Simulation summary

Task: estimate the MACE-MPA-0 (machine-learned potential) result for B2 YZn in Pm-3m (+3% uniaxial strain along [001]).
Answer: lowest optical phonon at the zone centre (negative if imaginary) 126.9 cm⁻¹

Q: What does GGA-PBEsol give for cubic copper (Cu) in Fm-3m, No. 225 (+2.25% biaxial strain in the (001) plane)?
A: The volume is 11.4 Å³/atom.
In experiments on unstrained Cu (Fm-3m), the volume is 11.81 Å³/atom (diffraction).

Task: estimate the EAM (force field) result for Pt in Fm-3m (-2.4% uniaxial strain along [110]).
Answer: energy relative to the unstrained cell 3.275 meV/atom and uniaxial stress, positive in tension -3.048 GPa

Q: What does GFN1-xTB (tight binding) give for cubic NbW7 in Im-3m, No. 229?
A: The volume is 16.7 Å³/atom.